1. Ge2SSe [Pmn21], +1.2% shear strain between [100] and [001]: DFT-LDA E$_{strained}$ − E$_{unstrained}$ 0.482 meV per atom, shear stress component 0.633 GPa
2. orthorhombic Ga$_{2}$O$_{3}$ (gallium oxide) [Pbcn]: DFT (PBEsol) average volume per atom 9 Å3/atom [experiment: Ga2O3 (C2/m): volume 10.44 Å³/atom (273 K, diffraction)]